Computed values

Crystal & Space group & System & Method & Remark & Result & observed \\
\hline
zinc-blende GaSb & F-43m & at 4 GPa & GGA-PBEsol & without LO-TO splitting & highest zone-center phonon 241 cm⁻¹ & GaSb (F-43m): highest zone-centre phonon = 226 cm⁻¹ (by Raman scattering, on a bulk sample) \\
NiCoFe & I4mm, No. 107 & - & r²SCAN & - & volume 11.1 Å³ per atom & - \\
RbBaSrO6Cl & R3m & - & GGA-PBEsol & without LO-TO splitting & highest zone-center phonon 671 cm⁻¹ & - \\
In5NP4 & R3m, No. 160 & +3% uniaxial strain along [0001] & HISS & - & energy relative to the unstrained cell 9.684 meV/atom; uniaxial stress, positive in tension 4.598 GPa & - \\
Tl2MgCaBr3Cl3 & P1, No. 1 & - & N12 & doubtful: the cells may differ in a second way, such as a distortion that only some of them made, so their differences needn't come from the stated change & calculated band gap 3.72 eV & - \\
27R-SiC & - & -2% uniaxial strain along [0001] & r²SCAN & - & volume 10.2 Å³ per atom & unstrained SiC (27-layer polytype, R3m): volume = 10.34 Å³/atom (diffraction) \\
glaserite-type V2YK3O8 & - & - & HSE & - & density 3.129 g/cm³; mean distance to the nearest neighbour 1.951 Å; lattice constant a 5.930 Å; lattice constant c 7.598 Å; mean distance from the Y site to its 6 nearest neighbours 2.247 Å & a = 5.889, c = 7.63 Å (293 K, diffraction) \\
PbSi7C2Ge6 & Imm2, No. 44 & - & GGA-PBEsol & - & lowest optical phonon at the zone centre (negative if imaginary) 20.05 cm⁻¹ & - \\
Ra2SrCaBr8 & C2/m & +1% uniaxial strain along [010] & r²SCAN & - & volume 36.6 Å³ per atom & - \\
Zn2ZrGe & I4/mmm, No. 139 & - & rev-vdW-DF2 & - & formation energy -0.34 eV per atom & - \\
BeZnSTe & R3m & +1.6% uniaxial strain along [0001] & GLLB-SC & - & calculated smallest direct gap 1.843 eV & - \\
InScN2 & R3m, No. 160 & +1.5% uniaxial strain along [0001] & HSE & - & calculated band gap 2.17 eV & - \\
Au2TaTi5 & P-4m2, No. 115 & - & GGA-PBEsol & without LO-TO splitting & highest zone-center phonon 333 cm⁻¹ & - \\
CdBaOSe & P6_3mc, No. 186 & +0.75% biaxial strain in the (0001) plane & LDA & - & static dielectric constant 11.6 & - \\
NbTi5C2N4 & Amm2, No. 38 & - & r²SCAN & - & volume 10.8 Å³ per atom & - \\
La3Y3InGa2Ge3 & C2 & +3% biaxial strain in the (001) plane, other dimensions held & GGA-PBEsol & - & lowest optical phonon at the zone centre (negative if imaginary) 63.45 cm⁻¹ & - \\
ZnHgSe2 & Cm & +2% uniaxial strain along [001] & MACE-MPA-0 (machine-learned potential) & - & volume 27.3 Å³ per atom & - \\
Cs2TeN2 & R-3m, No. 166 & - & LDA & - & lowest optical phonon at the zone centre (negative if imaginary) 56.74 cm⁻¹ & - \\
pyrite-type PtSb2 & - & - & WC & - & density of states within about 0.4 eV of the Fermi level 0.198 states/eV per atom & - \\
Li5CuO4 & C2/m & -1.5% biaxial strain in the (100) plane & MACE-MPA-0 (machine-learned potential) & - & energy relative to the unstrained cell 2.111 meV/atom; mean in-plane stress, positive in tension -2.278 GPa & - \\
Sn2Ir & I4/mcm, No. 140 & - & HSE & - & formation energy -0.30 eV per atom & - \\
NbTiC & Cm, No. 8 & - & r2SCAN+SOC & doubtful: the cell and its end members may not have kept one structure & energy of mixing from Nb2C and Ti2C in the P-3m1 structure -1.655 meV/atom & - \\
Mn4ZrHf & F-43m, No. 216 & - & r²SCAN & doubtful & formation energy -0.02 eV per atom & - \\
PtAg & P4/nmm, No. 129 & - & vdW-DF-cx & - & volume 15.9 Å³ per atom & - \\
TlGeGaF6 & P3, No. 143 & - & WC & doubtful & hole mass (harmonic mean over directions) 4.899 m_e & - \\
TiRuV2N4 & P3m1 & - & r²SCAN & - & density of states within about 0.2 eV of the Fermi level 0.512 states/eV per atom & - \\
PtRuGeSi & Pmc2_1, No. 26 & - & MACE-MPA-0 (machine-learned potential) & - & formation energy -0.51 eV per atom & - \\
PbSrNa2Br6 & R3, No. 146 & - & r2SCAN+SOC & - & volume 33.6 Å³ per atom & - \\
Ga3Rh6Zr2Hf & Immm, No. 71 & at 5 GPa & optB88-vdW & - & calculated band gap 0.00 eV & - \\
Ga2Zr3Ti & Fmm2, No. 42 & - & HSE & doubtful: it includes the strain energy of another functional's geometry & formation energy -0.45 eV per atom & - \\
Sr3Ag2Cu2P4 & P-3m1 & - & GGA-PBEsol & - & formation energy -0.62 eV per atom & - \\
In2O3 & C2/m, No. 12 & +3% uniaxial strain along [100], other dimensions held & GGA-PBEsol & without LO-TO splitting & highest zone-center phonon 579 cm⁻¹ & unstrained In2O3 (cubic bixbyite, Ia-3): highest zone-centre phonon = 628 cm⁻¹ (powder, 300 K, Raman scattering) \\